PET-OMat-S+D3(BJ) (machine-learned potential) gives TaNb2AsO10 (space group P-4) a lowest optical phonon at the zone centre (negative if imaginary) of 67.64 cm⁻¹.
PBE gives V4CN3 (space group Pm-3m) (in the Ti4CN3 lattice) a transverse speed of sound in a polycrystal of 4.797 km/s, an elastic Debye temperature of 740.5 K and a spin polarisation near the Fermi level of 2.34 %.
CHGNet 0.3.0 (machine-learned potential) predicts that CuAgCr2Ti2S8 (space group Imm2) (uniaxial ε_[100] = +3%, ε⊥ = 0) has an energy relative to the unstrained cell of 5.381 meV/atom and a uniaxial stress, positive in tension of 2.920 GPa.
PBE predicts that palladium silicide (PdSi) (space group P4/nmm) (remark: without LO-TO splitting) has a highest zone-center phonon of 342 cm⁻¹.
PBE predicts that B2 TiRu (space group Pm-3m) (-1.6% biaxial strain in the (110) plane) (remark: without LO-TO splitting) has a highest zone-center phonon of 235 cm⁻¹.
PBEsol gives the Ta-Cr compound Ta6Cr7 (space group R-3m) (remark: doubtful: it includes the strain energy of another functional's geometry) a formation energy of -0.07 eV per atom.
vdW-DF2 predicts that aluminum antimonide (AlSb) (in the GaSb lattice) has a bulk modulus of 35 GPa. In the lab, unstrained AlSb (F-43m) shows a bulk modulus of 58.1 GPa.
PBEsol predicts that Ag3NaS2 (space group Ibam) has a volume of 22.6 Å³ per atom. In the lab, Ag3NaS2 (Fd-3m) shows a volume of 19.66 Å³/atom (diffraction).
PBE+D3(BJ) gives S (space group P3_221) (-3% [1-100] uniaxial strain) a lattice constant c of 4.433 Å, a density of 2.305 g/cm³, a mean distance to the nearest neighbour of 2.085 Å, a shortest distance from S to its first shell of neighbours of 2.083 Å, a longest distance from S to its first shell of neighbours of 2.087 Å and a mean transverse strain of 0.897 %. In the lab, unstrained S (S8 molecular solid, Fddd) shows a density of 2.07 g/cm³ (298 K).
PBEsol predicts that a two-dimensional structure of ruthenium manganese chloride (RuMnCl6) (remark: doubtful) has a largest spin moment on one atom of 3.524 μB.
PET-OMat-S (machine-learned potential) gives yttrium vanadium thallium carbide (Y3V3Tl2C2) (space group P-4m2) a bulk modulus of 84 GPa.
PBE gives indium gallium aluminum nitride (InGa3Al2N6) (space group Cm) (biaxially strained by -1% in the (001) plane) a longest distance from Ga to its first shell of neighbours of 2.016 Å and a strain normal to the (001) plane of 0.745 %.
r2SCAN predicts that 10H-SiC (space group P3m1) has a computed smallest direct gap of 3.571 eV. In experiments on SiC (cubic, F-43m), the smallest direct gap is 6.0 eV (300 K).
PBEsol predicts that a two-dimensional structure of Bi2Te2Se (biaxial strain ε∥ = -0.8%) has a mean distance to the nearest neighbour of 3.030 Å, a height between the outermost atoms of 7.269 Å, a shortest distance from Se to its first shell of neighbours of 3.066 Å and a longest distance from Se to its first shell of neighbours of 3.066 Å.
AM05 predicts that LaAsSe3 (space group P2_1/m) (remark: doubtful: it includes the strain energy of another functional's geometry) has a formation energy of -1.06 eV per atom.
r2SCAN gives MnFeNi6 (space group Fm-3m) a density of states within about 0.2 eV of the Fermi level of 0.451 states/eV per atom, a spin polarisation near the Fermi level of -37.84 % and a largest spin moment on one atom of 3.466 μB.
r2SCAN predicts that tin silicide (SnSi11) (space group P-4m2) (biaxially strained by +3% in the (001) plane) (remark: without LO-TO splitting) has a highest zone-center phonon of 482 cm⁻¹.
PBEsol predicts that In4N2PSb (space group Cm) (biaxially strained by -1% in the (001) plane) has a volume of 21.7 Å³ per atom.
PBE gives lithium lanthanum titanium selenide (Li2La2Ti3Se10) (space group I4/mmm) (at a pressure of 4 GPa) a density of states within about 0.4 eV of the Fermi level of 0.191 states/eV per atom.
PBEsol predicts that Ba2YNbO6 (space group Fm-3m) (-1.5% biaxial strain in the (110) plane) has an energy relative to the unstrained cell of 6.099 meV/atom and a mean in-plane stress, positive in tension of -4.508 GPa.
PBE predicts that MnCr2O4 (space group I41md) has a computed band gap of 1.20 eV. When MnCr2O4 (Fd-3m) is measured, the band gap is 2.5 eV (single crystal, 10 K, optical conductivity onset from reflectivity).
PBE gives lithium niobium bismuth oxide (Li2NbBiO6) (space group R3) a hole mass (harmonic mean over directions) of 2.445 m_e.
PET-MAD-S 1.6 (machine-learned potential) gives indium gallium thallium antimonide (InGaTlSb3) (space group Imm2) a volume of 33.7 Å³ per atom.
rev-vdW-DF2 gives SbB3N4 (space group Pmm2) (in the AlB3N4 lattice) a density of states within about 0.2 eV of the Fermi level of 0.354 states/eV per atom.